- Ir$_2$Cu (I4/mmm, tetragonal): PET-OMAD-S (machine-learned potential) Voigt–Reuss–Hill shear modulus 147.4 GPa, Hill-averaged Young's modulus 368.1 GPa, stiffness matrix element C11 542.6 GPa, stiffness matrix element C12 115.4 GPa, stiffness matrix element C13 150.4 GPa, stiffness matrix element C33 327.1 GPa
- ordered PbSe$_{0.2}$Te$_{0.8}$ (R$\bar{3}$m, rhombohedral): SevenNet-0 (machine-learned potential) Voigt–Reuss–Hill shear modulus 20.71 GPa, Hill-averaged Young's modulus 52.69 GPa, stiffness matrix element C11 64.77 GPa, stiffness matrix element C12 20.33 GPa, stiffness matrix element C13 30.52 GPa, stiffness matrix element C33 54.77 GPa
- rock-salt lithium hydride: PET-OMAD-S (machine-learned potential) Voigt–Reuss–Hill shear modulus 37.76 GPa, Hill-averaged Young's modulus 84.75 GPa, highest Γ-point phonon frequency of the simulation cell 1030 cm^-1, Poisson's ratio (Voigt–Reuss–Hill average) 0.122, polycrystalline longitudinal sound velocity 10.18 km/s, transverse sound velocity v$_t$ of the polycrystalline aggregate 6.681 km/s [lab value: shear modulus 35.9 GPa (polycrystal, 298 K, 6Li isotope, ultrasound), Young's modulus 79.3 GPa (polycrystal, 298 K, 7Li isotope, Voigt average of single-crystal constants, ultrasound), Poisson's ratio 0.106 (isotropic average of measured elastic constants), longitudinal speed of sound 10.15 km/s (polycrystal, 298 K, 7Li isotope, Voigt average of single-crystal constants, ultrasound), transverse speed of sound 6.83 km/s (polycrystal, 298 K, 7Li isotope, Voigt average of single-crystal constants, ultrasound)]
- Mg$_4$Mn$_4$SiGe$_3$ (I4mm, tetragonal): SevenNet-0 (machine-learned potential) Voigt–Reuss–Hill shear modulus 20.02 GPa, Hill-averaged Young's modulus 53.40 GPa, highest Γ-point phonon frequency of the simulation cell 304.0 cm^-1, alloy formation enthalpy from the P4/nmm parent compounds MgMnSi and MgMnGe 2.853 meV atom⁻¹, Poisson's ratio (Voigt–Reuss–Hill average) 0.334, polycrystalline longitudinal sound velocity 4.043 km/s
- InAl$_3$BiAs$_3$ (Pm, monoclinic): PET-MAD-S 1.6 (machine-learned potential) Voigt–Reuss–Hill shear modulus 29.93 GPa, Hill-averaged Young's modulus 76.52 GPa, Poisson's ratio (Voigt–Reuss–Hill average) 0.278, polycrystalline longitudinal sound velocity 4.439 km/s, transverse sound velocity v$_t$ of the polycrystalline aggregate 2.460 km/s, θ$_D$ from the mean sound velocity 273.9 K
- AgCd$_2$AlS$_4$ (I$\bar{4}$2m, tetragonal): DFT-PBEsol Voigt–Reuss–Hill shear modulus 19.33 GPa, Hill-averaged Young's modulus 52.90 GPa, stiffness matrix element C11 83.74 GPa, stiffness matrix element C12 59.61 GPa, stiffness matrix element C13 59.15 GPa
- HfNiSi$_2$ (Pmn2$_1$, orthorhombic): PET-OMat-S (machine-learned potential) Voigt–Reuss–Hill shear modulus 55.03 GPa, Hill-averaged Young's modulus 146.6 GPa, Poisson's ratio (Voigt–Reuss–Hill average) 0.332, polycrystalline longitudinal sound velocity 5.055 km/s, transverse sound velocity v$_t$ of the polycrystalline aggregate 2.534 km/s, θ$_D$ from the mean sound velocity 349.4 K
- Sr$_2$PdH$_4$ (I4/mmm, tetragonal): MACE-MPA-0 (machine-learned potential) Voigt–Reuss–Hill shear modulus 19.57 GPa, Hill-averaged Young's modulus 50.17 GPa, stiffness matrix element C11 74.60 GPa, stiffness matrix element C12 13.00 GPa, stiffness matrix element C13 25.58 GPa, stiffness matrix element C33 67.67 GPa
- ZrTiCuIn (P4mm, tetragonal): MACE-MPA-0 (machine-learned potential) Voigt–Reuss–Hill shear modulus 37.56 GPa, Hill-averaged Young's modulus 99.57 GPa, stiffness matrix element C11 131.4 GPa, stiffness matrix element C12 68.17 GPa, stiffness matrix element C13 85.80 GPa, stiffness matrix element C33 113.5 GPa
- LiIn2AsS2 (I-4m2): PET-OMat-S (machine-learned potential) Voigt–Reuss–Hill shear modulus 19.84 GPa, Hill-averaged Young's modulus 50.85 GPa, stiffness matrix element C11 81.19 GPa, stiffness matrix element C12 16.91 GPa, stiffness matrix element C13 29.05 GPa, stiffness matrix element C33 44.96 GPa
- CaAlF$_6$ (Fm$\bar{3}$m, cubic): PET-MAD-S 1.6 (machine-learned potential) Voigt–Reuss–Hill shear modulus 22.59 GPa, Hill-averaged Young's modulus 60.69 GPa, stiffness matrix element C11 159.9 GPa, stiffness matrix element C12 16.78 GPa, stiffness matrix element C44 7.68 GPa, Poisson's ratio (Voigt–Reuss–Hill average) 0.343
- FeAsS (iron arsenide sulfide) (P2$_1$/c, monoclinic), 4.5 GPa: PET-OMAD-S (machine-learned potential) Voigt–Reuss–Hill shear modulus 117.7 GPa, Hill-averaged Young's modulus 286.7 GPa, Poisson's ratio (Voigt–Reuss–Hill average) 0.218, polycrystalline longitudinal sound velocity 6.995 km/s, transverse sound velocity v$_t$ of the polycrystalline aggregate 4.201 km/s, θ$_D$ from the mean sound velocity 580.8 K